DFT results

RPBE gives N$_2$OTi$_2$Zr (I4mm) (+1.5% biaxial strain in the (100) plane, other dimensions held) a density of states within about 0.2 eV of the Fermi energy of 0.528 states/eV per atom, an E(ε) − E(0) of 7.280 meV per atom and a ⟨σ$_∥$⟩ (tension positive) of 6.778 GPa.

BKS (force field) predicts that silicon dioxide (SiO$_2$) (Fddd) (+0.5% biaxial strain in the (001) plane) has an atomic volume of 13.8 Å3/atom. As measured, unstrained SiO2 (P3221) has a volume of 12.57 Å³/atom (diffraction).

DFT (r2SCAN) gives K4ZnP2 (C2221) (+4.5% biaxial strain in the (001) plane, other dimensions held) (remark: doubtful) a hole effective mass (harmonic mean over directions) of 1.509 mₑ.

DFT-PBEsol predicts that N$_3$NbTaZr (Amm2) has an atomic volume of 10.8 Å3/atom.

AM05 gives an ultrathin sheet of HfS$_4$Sn (on the lattice of TiSnS4) an ionization energy of 6.16 eV.

DFT-PBEsol predicts that Ge$_5$SSe$_2$Te$_2$ (Cm) (-1.5% biaxial strain in the (001) plane) has a lattice parameter along the a axis of 7.000 angstrom, a lattice parameter b of 3.935 angstrom, a unit-cell parameter c of 16.51 angstrom, a calculated density of 5.949 g/cm³, a mean nearest-neighbor separation of 2.672 angstrom and a shortest Ge–neighbor distance in the first coordination shell of 2.540 angstrom.

DFT (r2SCAN) predicts that HfNNbO$_3$ (P2$_1$) (-0.5% biaxial strain in the (001) plane) has a hole effective mass (harmonic mean over directions) of 1.531 mₑ, an E(ε) − E(0) of 0.912 meV per atom and a ⟨σ$_∥$⟩ (tension positive) of -2.345 GPa.

MACE-MPA-0 (machine-learned potential) predicts that CoGe$_4$Ni$_3$ (Pm) has an atomic volume of 13.6 Å3/atom.